The (11-20) surface of Zn2AsI (P3m1) (8.3 Å film) was studied in GGA-PBE, where its valence band maximum below the vacuum level equals 5.15 eV.
Within DFT-LDA, a (0001) slab of corundum-type In2O3 (slab thickness = 4.8 Å) is found to have a valence band maximum below the vacuum level of 6.03 eV. Experimentally, In2O3 (Ia-3) has an ionisation energy of 8.15 eV.
Within rev-vdW-DF2, a sheet of HfZrSn2S8 (Pm) (1 layer) is found to have a valence band maximum below the vacuum level of 6.83 eV.
Within vdW-DF-C09, a 2D slab of SnSiS2Se2 (remark: doubtful) is found to have a valence band maximum below the vacuum level of 5.84 eV.
A (110) slab of Cs2TiCl4Br2 (#44) (slab thickness = 18.0 Å) was studied in GGA-PBEsol, where its valence band maximum below the vacuum level equals 6.08 eV.
Within HSE06@PBE, a (001) slab of stishovite (SiO2) (#136) (slab thickness = 4.0 Å) is found to have a valence band maximum below the vacuum level of 8.31 eV. Measurements on SiO2 (amorphous) find an ionisation energy of 9.4 eV.
A 2D slab of MoSeTe (#160) (1-layer) was studied in PBE+D3(BJ) (remark: doubtful), where its valence band maximum below the vacuum level equals 5.46 eV.
A 2D slab of CoC2N2S2 (#12) (1-layer) was studied in r2SCAN+rVV10 (remark: doubtful), where its valence band maximum below the vacuum level equals 5.66 eV.
A (110) slab of ZrSSe (#74) (slab thickness = 5.3 Å) was studied in r²SCAN, where its valence band maximum below the vacuum level equals 6.03 eV.
Within GGA-PBEsol, a (11-20) slab of ordered Ge2.5Si1.5C (#160) (slab thickness = 3.6 Å) is found to have a valence band maximum below the vacuum level of 4.66 eV.
A (110) slab of chalcopyrite CdGeAs2 (slab thickness = 6.3 Å) was studied in GGA-PBEsol, where its valence band maximum below the vacuum level equals 5.10 eV.
Within DFT-LDA, a (11-20) slab of AgCuClBr (#156) (slab thickness = 7.9 Å) is found to have a valence band maximum below the vacuum level of 5.81 eV.
Within r2SCAN+rVV10, a 2D slab of alpha-HfNBr (thickness of 3 layers) is found to have a valence band maximum below the vacuum level of 6.39 eV.
Within PBE0@PBE, a 2D slab of beta-GaSe (thickness of 3 layers) is found to have a valence band maximum below the vacuum level of 6.01 eV. In experiments on GaSe (P-6m2), the ionisation energy is 5.4 eV (ultraviolet photoemission in ultrahigh vacuum).
A (110) slab of zinc-blende Si0.5Ge0.5 (hydrogen-terminated film, 9.8 Å thick) was studied in r²SCAN, where its valence band maximum below the vacuum level equals 4.63 eV.
A (11-20) slab of HfSiC2 (#160) (slab thickness = 6.6 Å) was studied in WC, where its valence band maximum below the vacuum level equals 3.56 eV.
A sheet of SnBiSbSe4 (R3m) (1 layer) was studied in rVV10 (remark: doubtful), where its valence band maximum below the vacuum level equals 5.67 eV.
A (100) slab of MgHg2Te3 (#119) (slab thickness = 9.2 Å) was studied in r²SCAN, where its valence band maximum below the vacuum level equals 5.42 eV.
The (110) surface of C (Fd-3m) (3.8 Å film, hydrogen-capped) was studied in GGA-PBE, where its valence band maximum below the vacuum level equals 3.86 eV.
A sheet of Sb2Se3 (Pnma) (2 layers) was studied in vdW-DF-cx, where its valence band maximum below the vacuum level equals 5.08 eV. Experimentally, Sb2Se3 (orthorhombic, Pbnm setting, Pnma) has an ionisation energy of 5.13 eV ((100) face, XPS valence band edge and secondary electron cut-off).
A (10-10) slab of AlN (slab thickness = 13.5 Å) was studied in r2SCAN+rVV10, where its valence band maximum below the vacuum level equals 5.90 eV. As measured, AlN (P63mc) has an ionisation energy of 9.5 eV (air-exposed epitaxial film, unchanged after sputter and anneal, synchrotron ARUPS).
Within GGA-PBEsol, a (010) slab of Al2Se3 (#9) (slab thickness = 6.7 Å) is found to have a valence band maximum below the vacuum level of 5.80 eV.
Within GGA-PBEsol, the (010) surface of orthorhombic ZnSb (Pbca) (11.5 Å film) is found to have a valence band maximum below the vacuum level of 4.39 eV.
Within GGA-PBEsol, a 2D slab of Sb4SSe2Te3 (remark: doubtful) is found to have a valence band maximum below the vacuum level of 4.86 eV.
A (11-20) slab of Ga2Al2As3Sb (#160) (slab thickness = 10.2 Å) was studied in GGA-PBEsol, where its valence band maximum below the vacuum level equals 4.92 eV.
A (11-20) slab of PbSiC2 (#160) (slab thickness = 6.8 Å) was studied in HSE06@PBE (remark: doubtful: the step to a band edge, which was taken from another method's bands, may not hold here), where its valence band maximum below the vacuum level equals 3.89 eV.
A 2D slab of WMoSTe3 (#26) (1-layer) was studied in GGA-PBEsol (remark: doubtful), where its valence band maximum below the vacuum level equals 4.70 eV.
Within GGA-PBE, a (11-20) slab of LaYO3 (#156) (slab thickness = 5.7 Å) is found to have a valence band maximum below the vacuum level of 3.84 eV.
Within DFT-LDA, a (100) slab of ordered MgS0.8Te0.2 (#119) (slab thickness = 6.2 Å) is found to have a valence band maximum below the vacuum level of 5.11 eV.
A sheet of HgGeCl6 was studied in GGA-PBEsol, where its valence band maximum below the vacuum level equals 7.46 eV.
Within HSE06@PBE, a (001) film of NaCl (about 14 Å thick, with Li for the outermost Na) is found to have a valence band maximum below the vacuum level of 8.16 eV.
A (100) slab of K2PtH4 (#139) (slab thickness = 5.7 Å) was studied in GGA-PBEsol, where its valence band maximum below the vacuum level equals 4.82 eV.